Task: estimate the r²SCAN result for cubic perovskite PbVO3 ((111)-layered antiferromagnetic order) (remark: doubtful: it includes the strain energy of another functional's geometry).
Answer: energy difference E − EFM (reference initialized as FM) 95.18 meV per V atom

Task: estimate the GGA-PBE result for Al2NP (#156).
Answer: GH 56.76 GPa, VRH-averaged elastic modulus E 145.5 GPa, C11 179.2 GPa, C12 76.85 GPa, C13 61.53 GPa and C33 248.4 GPa

Task: estimate the GGA-PBEsol result for CrNb3S6 (chromium niobium sulfide) (#182) ((0001)-layered antiferromagnetic order).
Answer: lattice parameter a 5.701 Å, unit-cell edge length c 11.89 Å, crystal density 5.190 g/cc and mean nearest-neighbour (NN) spacing 2.390 Å
As measured, CrNb3S6 (sqrt3 x sqrt3 Cr-intercalated 2H-NbS2, P6322) has a = 5.74, c = 12.108 Å (293 K, single crystal X-ray diffraction).

Task: estimate the PBE+D3(BJ) result for Ga4TeSeS2 (#156).
Answer: crystal density 4.729 g/cc, mean nearest-neighbour (NN) spacing 2.440 Å, lattice parameter a 3.766 Å, unit-cell edge length c 15.71 Å and mean distance d_avg of the 4 nearest atoms from the Ga site 2.460 Å